Calculated properties

With rev-vdW-DF2, we obtain for 2H-niobium disulphide (at 0.5 GPa) a lattice parameter along the a axis of 3.319 angstrom, a c lattice constant of 12.05 angstrom, a ρ_calc of 4.539 g/cm^3, a mean nearest-neighbour distance of 2.475 angstrom and a ⟨dNN⟩ (Nb site, 6-fold coordination) of 2.475 angstrom. In the lab, NbS2 (2H, P63/mmc) at ambient pressure shows a = 3.31, c = 11.89 Å (diffraction). In the lab, NbS2 (hexagonal, P63/mmc) at ambient pressure shows a density of 4.41 g/cm³.